Simulation summary

formula	space group	case	method	remark	result	expt.
PtNi2	Cmmm	-	WC	doubtful: it includes the strain energy of another functional's geometry	total energy with respect to the I4/mmm-ordered phase -34.95 meV/atom	-
GeSi3O8	C2	-2.4% uniaxial strain along [010]	DFT-PBEsol	-	a 7.131 Å; lattice constant b 6.940 Å; cell parameter along the c axis 7.000 Å; ρ 2.731 g/cm³; mean nearest-neighbor separation 1.634 Å; shortest center-to-vertex distance in the O coordination polyhedron 1.620 Å	-
rhodium	-	-	AM05	-	mean atomic volume 13.5 Å^3/atom	volume = 13.75 Å³/atom (diffraction)
GaTe	-	sheet	PBE+D3(BJ)	-	computed direct gap Eg,dir 1.883 eV	-